Computed values

According to GLLB-SC, rock-salt SrS (space group Fm-3m) (+4.5% shear strain between [001] and [110]) has a hole mass (harmonic mean over directions) of 0.679 m_e.
At the GLLB-SC level, Ba2ZnN2 (space group I4/mmm) (remark: doubtful) shows a hole mass (harmonic mean over directions) of 0.959 m_e.
At the DFT-PBEsol level, B1 SrTe shows a hole mass (harmonic mean over directions) of 0.327 m_e, a shear modulus (Hill average) of 21.78 GPa, a Young's modulus (Hill average) of 54.30 GPa, an elastic constant C11 of 86.36 GPa and an elastic constant C12 of 10.36 GPa.
According to DFT-PBEsol, BeTe (space group F-43m) has a hole mass (harmonic mean over directions) of 0.275 m_e, a shear modulus (Hill average) of 40.69 GPa, a Young's modulus (Hill average) of 99.66 GPa, an elastic constant C11 of 99.96 GPa and an elastic constant C12 of 40.53 GPa. In experiments on BeTe (F-43m), the C11 is 89 GPa (film, Raman frequencies of folded acoustic phonons).
According to DFT-PBEsol, K3NaI4 (space group Pm-3m) has a hole mass (harmonic mean over directions) of 0.907 m_e, a shear modulus (Hill average) of 6.66 GPa, a Young's modulus (Hill average) of 17.16 GPa, a highest zone-centre vibration of the computed cell of 122.7 cm⁻¹, an energy of mixing from NaI and KI in the Fm-3m structure of 19.57 meV/atom and a Poisson's ratio (Hill average) of 0.288.
At the mBJ level, BAl2P2As (space group I-4m2) shows a hole mass (harmonic mean over directions) of 0.350 m_e.
According to DFT (LDA), marcasite-type OsP2 (space group Pnnm) (remark: doubtful) has a hole mass (harmonic mean over directions) of 1.169 m_e.
At the DFT-PBEsol level, ordered Sc0.5Al0.5N (space group R-3m) (+0.8% biaxial strain in the (0001) plane) shows a hole mass (harmonic mean over directions) of 0.475 m_e, an energy relative to the unstrained cell of 2.040 meV/atom and a mean in-plane stress, positive in tension of 4.392 GPa.
According to SCAN, cubic SrF2 has a hole mass (harmonic mean over directions) of 2.254 m_e.
At the DFT-PBE level, alpha-cristobalite SiO2 (space group P41212) shows a hole mass (harmonic mean over directions) of 1.838 m_e.
At the WC level, K3AuO (space group Pm-3m) (remark: doubtful) shows a hole mass (harmonic mean over directions) of 2.044 m_e.
At the DFT-PBEsol level, KH (space group Fm-3m) shows a hole mass (harmonic mean over directions) of 1.090 m_e, a shear modulus (Hill average) of 11.13 GPa, a Young's modulus (Hill average) of 26.70 GPa, an elastic constant C11 of 32.12 GPa, an elastic constant C12 of 6.13 GPa and an elastic constant C44 of 10.04 GPa.